Calculated properties

At the GAM level, UNiGa (space group P-62m) (remark: doubtful) shows a V/N of 18.1 Å³ per atom. In experiments on it, the volume is 17.32 Å³/atom (diffraction).

According to DFT (r2SCAN), MgHg5S6 (space group C222) has a computed direct band gap of 0.418 eV.

According to DFT (PBEsol), monoclinic AlGa₃N₃Sb (space group #6) has a ΔHf of -0.36 eV/atom.

At the PET-OMat-S (machine-learned potential) level, YNbGe (space group I4/mmm) shows a ΔHf of -0.65 eV/atom.

At the DFT (r2SCAN) level, trigonal Zn₄STe₃ (space group #156) shows a ΔHf of -0.61 eV/atom.

At the DFT-LDA level, cubic MoAu₂O₄ (space group #227) shows an electron effective mass of 1.34 m_e.

According to DFT (r2SCAN), tetragonal Ti₅Co₄Nb (space group #123) has a N(E) within ~0.2 eV of EF of 0.686 states/eV per atom, a DOS spin polarization near EF of 39.11 % and a largest local magnetic moment (spin contribution) of 1.317 Bohr magnetons.

According to DFT (r2SCAN), Ti2In3 (space group Fdd2) has a N(E) within ~0.2 eV of EF of 0.578 states/eV per atom.

At the DFT (r2SCAN) level, tetragonal YCuS₂ (space group #115) shows an electron effective mass of 0.32 m_e.

According to PET-MAD-S 1.6 (machine-learned potential), Sc2YSe (space group R3m) has an incompressibility of 58 GPa.

At the DFT (r2SCAN) level, Nb2TiMo (space group P4/mmm) (on the lattice of Nb2WMo) shows a N(E) within ~0.2 eV of EF of 1.275 states/eV per atom and a ⟨vF⟩ of 4.077 10⁵ m/s.

According to DFT (PBEsol), tetragonal PbMgSe₂ (space group #123) has a ΔHf of -0.78 eV/atom.

At the PET-OMat-S (machine-learned potential) level, trigonal MnNb₂ (space group #164) shows a lowest Γ-point phonon frequency excluding acoustic modes (imaginary reported as negative) of 172.4 cm⁻¹.

At the DFT-LDA level, Cr4AgCdSe8 (space group F-43m) shows a magnetic moment per atom of 0.79 μ_B/atom.

According to DFT (r2SCAN), VCrO2 (space group R-3m) (remark: not the ground state; doubtful: it relaxed to a cell whose proportions differ from the given one's by over 8%) has a N(E) within ~0.2 eV of EF of 0.384 states/eV per atom, a ⟨vF⟩ of 2.729 10⁵ m/s, a DOS spin polarization near EF of 31.56 % and a largest local magnetic moment (spin contribution) of 3.659 Bohr magnetons.

According to BEEF-vdW, HgTa2O6 (space group P42/mnm) has a ΘD (elastic) of 362.2 K.

According to rev-vdW-DF2, tetragonal Sn₄Ta₂Sc (space group #139) (remark: doubtful: it includes the strain energy of another functional's geometry) has a ΔHf of 0.22 eV/atom.

According to DFT (r2SCAN), triclinic Pt₂WMoNbSi₆ (space group #1) has a V/N of 14.5 Å³ per atom.

At the RS-DDH level, rock-salt YN (space group Fm-3m) (-1.5% biaxial strain in the (111) plane) shows a computed band gap of 0.78 eV. As measured, unstrained YN (Fm-3m) has a band gap of 1.5 eV.

At the SCAN level, rhombohedral Pd₂LaMg (space group #166) shows a N(E) within ~0.2 eV of EF of 0.407 states/eV per atom and a ⟨vF⟩ of 5.592 10⁵ m/s.

At the DFT (r2SCAN) level, monoclinic LaO₂ (space group #12) shows a ΔHf of -3.22 eV/atom.

According to hybrid DFT (HSE06), tetragonal AuMgCa₂N (space group #123) (constrained to the Ca₂MgZnN lattice) has a computed band gap of 0.00 eV.

At the DFT (PBEsol) level, Ag3ScGa2Se6 (space group I-4) shows a V/N of 25.1 Å³ per atom.

At the DFT (PBEsol) level, Sr2Ga2Bi (space group Cmmm) (+3% biaxial strain in the (001) plane) shows a V/N of 28.5 Å³ per atom.